Calculated properties

1. orthorhombic KTl$_{3}$I$_{4}$ (Cmmm, orthorhombic): DFT-r2SCAN volume 44.1 Å³/atom
2. palladosilicide (Pd$_{2}$Si), +1.5% strain along [11$\bar{2}$0], no Poisson relaxation: DFT-HSE06 theoretical band gap 0.00 eV; vs expt.: unstrained Pd2Si (P-62m): band gap 0 eV (a metal, no gap)
3. tetragonal YbPd$_{2}$Pt (P4/mmm, tetragonal), +0.8% biaxial strain parallel to (001): SevenNet-0 (machine-learned potential) energy relative to the unstrained cell 0.771 meV/atom, mean in-plane stress, positive in tension 0.897 GPa
4. trigonal HfSiC$_{2}$ (P3m1, trigonal): PET-OMat-S (machine-learned potential) formation energy -0.09 eV/atom
5. tetragonal Fe$_{4}$Ga$_{3}$Ge (P4/mmm, tetragonal): PET-OMat-S (machine-learned potential) lowest optical phonon at the zone centre (negative if imaginary) 80.98 cm⁻¹
6. Mn2RuC6As6 (P-31m): HSE12s (remark: not the ground state) theoretical band gap 0.75 eV
7. TlMnF3 (Pm-3m), +2% uniaxial strain along [001]: DFT-HSE06 theoretical band gap 4.24 eV
8. tetragonal UPSe (P4/nmm, tetragonal), +1.6% uniaxial deformation along [001]: DFT (LDA) net magnetic moment 0.66 μB/atom; vs expt.: unstrained UPSe (I4/mmm): saturation moment per atom 0.3433 μB (5 K, spontaneous moment from easy-axis magnetisation)
9. trigonal ordered Ba$_{1.5}$Ca$_{0.5}$HfO$_{4}$ (P$\bar{3}$m1, trigonal), lattice fixed to that of Ba$_{3}$CaGe$_{2}$O$_{8}$: DFT-HSE06 (remark: doubtful: two programs disagree under PBEsol) theoretical band gap 5.30 eV
10. orthorhombic Ti$_{3}$Ni$_{2}$Cu$_{2}$Al (Pmm2, orthorhombic): DFT-PBEsol density 6.491 g/cm³, mean distance to the nearest neighbour 2.465 Å, lattice constant a 4.249 Å, lattice constant b 4.277 Å, lattice constant c 5.842 Å, mean distance from the Ni site to its 14 nearest neighbours 2.720 Å
11. rhombohedral ordered InAs$_{0.2}$Sb$_{0.8}$ (R$\bar{3}$m, rhombohedral), under 4 GPa pressure: vdW-DF2 density of states within about 0.2 eV of the Fermi level 0.616 states/eV per atom
12. CF$_{4}$ phase II: rev-vdW-DF2 mean electron effective mass 0.68 m_e
13. orthorhombic Ba$_{3}$SiO (Imma, orthorhombic): DFT-r2SCAN volume 30.8 Å³/atom
14. Ga4TeSe3 (Cm), +1.6% uniaxial strain along [010]: HSE06+D3(BJ) theoretical smallest direct gap 1.419 eV
15. orthorhombic MoRu$_{2}$B$_{4}$ (Immm, orthorhombic): DFT (LDA) volume 9.0 Å³/atom
16. tetragonal RhPt$_{5}$ (P4/mmm, tetragonal), +3% biaxial strain parallel to (001): PBEsol+DMFT largest lasting moment of a d shell in the paramagnet 0.262 μB, largest instantaneous moment of a d shell 1.306 μB, mass enhancement of the quasiparticles 1.072